Computed values

According to r2SCAN+rVV10, α′-CoFe (pressurized to 4.5 GPa) has a net magnetic moment of 2.39 μB/atom. When CoFe (Pm-3m) at ambient pressure is measured, the saturation moment per atom is 2.4 μB (nearly complete atomic order).
At the PBEsol level, ordered Ga₀.₂₅Al₀.₇₅N (space group Pm) shows a computed band gap of 3.50 eV. In the lab, Ga0.25Al0.75N (alloy, P63mc) shows a band gap of 5.2 eV (film, doped, 295 K, photoluminescence).